{"compound": "SrCaTc2O6", "space_group": "Pmc21", "method": "r²SCAN", "maximum altermagnetic spin splitting [eV]": 0.14, "average altermagnetic spin splitting [eV]": 0.013, "stabilization energy of the best altermagnetic state over the best non-altermagnetic state [meV per magnetic atom]": 21.3}
{"compound": "2H-LiTaSe2", "method": "r²SCAN", "density ρ [g/cm³]": 7.97, "energy relative to competing phases [meV atom⁻¹]": -8, "cohesive energy [eV per atom]": 4.80}
{"compound": "monoclinic Cs3Zr2Cl9", "space_group": "C2/m", "system": "non-spin-polarized", "method": "r2SCAN+rVV10", "E_f [eV per atom]": -2.31}
{"compound": "rhombohedral ScWC2", "space_group": "R-3m", "method": "GGA-PBE", "magnetic moment [μB per atom]": 0.00}
{"compound": "monoclinic Fe6O(PO4)4(OH)2·H2O", "space_group": "C2", "method": "r2SCAN+U", "largest atomic magnetic moment [μ_B]": 4.01, "magnetic polarization J [T]": 0.00, "energy of the lowest non-ferromagnetic order relative to the ferromagnetic state [meV per magnetic atom]": -46}
{"compound": "cubic Sc2PdPt3Al2", "space_group": "Pn-3m", "method": "GGA-PBE", "magnetic moment [μB per atom]": 0.00}
{"compound": "tetragonal K3CuC4", "space_group": "P42/mcm", "method": "r²SCAN", "magnetic moment [μB per atom]": 0.00}
{"compound": "RbSbS2", "space_group": "P-1", "method": "r2SCAN+rVV10", "density ρ [g/cm³]": 3.85, "energy relative to competing phases [meV atom⁻¹]": -34, "cohesive energy [eV per atom]": 3.32}
{"compound": "orthorhombic Fe2CrBr6", "space_group": "Pnnm", "method": "r2SCAN+U+rVV10", "maximum altermagnetic spin splitting [eV]": 0.31, "average altermagnetic spin splitting [eV]": 0.086, "stabilization energy of the best altermagnetic state over the best non-altermagnetic state [meV per magnetic atom]": 7.1}
{"compound": "brucite-type manganese hydroxide", "method": "r2SCAN+U+rVV10", "calculated minimum direct energy gap [eV]": 2.30}
{"compound": "tetragonal iodine (I)", "space_group": "I4/mmm", "method": "GGA-PBE", "density ρ [g/cm³]": 4.37, "energy relative to competing phases [meV atom⁻¹]": 99, "cohesive energy [eV per atom]": 1.21, "D(EF) [per eV per atom]": 0.54, "experimental value": "I (Cmce): cohesive energy 1.11 eV per atom (0 K); I2 (rhombic, Cmce): density 4.93 g/cm³"}
{"compound": "Na3WN3", "space_group": "Cmc21", "method": "r²SCAN", "E_f [eV per atom]": -0.60, "experimental value": "Na3WN3 (Cc): formation enthalpy -358.7 kJ/mol (high-temperature calorimetry)"}
{"compound": "monoclinic InTeBr", "space_group": "P21/c", "method": "GGA-PBE", "magnetic moment [μB per atom]": 0.00}
{"compound": "orthorhombic CoVO3", "space_group": "Cmcm", "method": "r²SCAN", "magnetic moment [μB per atom]": 0.80}
{"compound": "monoclinic potassium pyrocarbonate (K2C2O5)", "space_group": "C2", "method": "an optimally tuned hybrid (PBE-based)", "offset of the lowest direct gap above the band gap, calculated with the optimally tuned hybrid [eV]": 0.00, "tuned short-range Fock exchange fraction α [%]": 38.8, "spread Ω of the Wannier function used in the optimal tuning [Å²]": 2.03}
{"compound": "ScTiFe4Si4", "space_group": "Pmc21", "system": "transition: Néel", "method": "r2SCAN linear response, Monte Carlo", "AFM transition temperature T_N from linear-response Jij [K]": 738}